First-principles data

crystal; space group; theory; formation energy [eV per atom]; measured
Al(OH)2Cl·2H2O; C2/c; r2SCAN+rVV10; -1.5; -
GeV4Te8; F-43m; r2SCAN+rVV10; -0.4; -
orthorhombic lithium manganese(III) oxide; -; r2SCAN+U; -2.2; formation enthalpy = -839.4 kJ/mol (powder, 300 K)
CaNiPt3O8; R-3m; r2SCAN+U; -1.2; -
Ba2HfSnO6; Fm-3m; r²SCAN; -3.1; -
LaAsTe; Pnma; r2SCAN+rVV10; -1.5; -
Ba2H3I; P-3m1; r²SCAN; -1.1; -
AgInSiS4; I-4; r²SCAN; -0.7; -
BaGa2As2; P21/c; r2SCAN+rVV10; -0.8; -
BeCdGe2P4; I-4; r²SCAN; -0.2; -
NiCoF4; Cmmm; r2SCAN+U; -2.3; -
Cs3Ti2Cl9; P63/mmc; r2SCAN+U+rVV10; -2.2; -
CsLiF2; C2/c; r²SCAN; -3.0; -
La3OsO7; Cmcm; r²SCAN; -3.0; -
ZnNiSnO4; Imma; r2SCAN+U; -1.7; -
Ga4VO8; C2/m; r2SCAN+U; -2.2; -
Rb2NaP; P63/mmc; r2SCAN+rVV10; -0.4; -
BaMgTe2; Pnma; r2SCAN+rVV10; -1.5; -
SrHfO3 (strontium hafnate); R-3c; r²SCAN; -3.6; SrHfO3 (monoclinic): formation enthalpy = -1827 kJ/mol
ZnGaAlTe4; I-4; r2SCAN+rVV10; -0.5; -
zircon-type ytterbium arsenate; -; r²SCAN; -2.4; -
RbSc(SeO3)2; P63mc; r²SCAN; -1.9; -
Ba3ScRhO6; R-3c; r²SCAN; -2.8; -
ScCr(BO3)2; R-3; r2SCAN+U; -3.0; -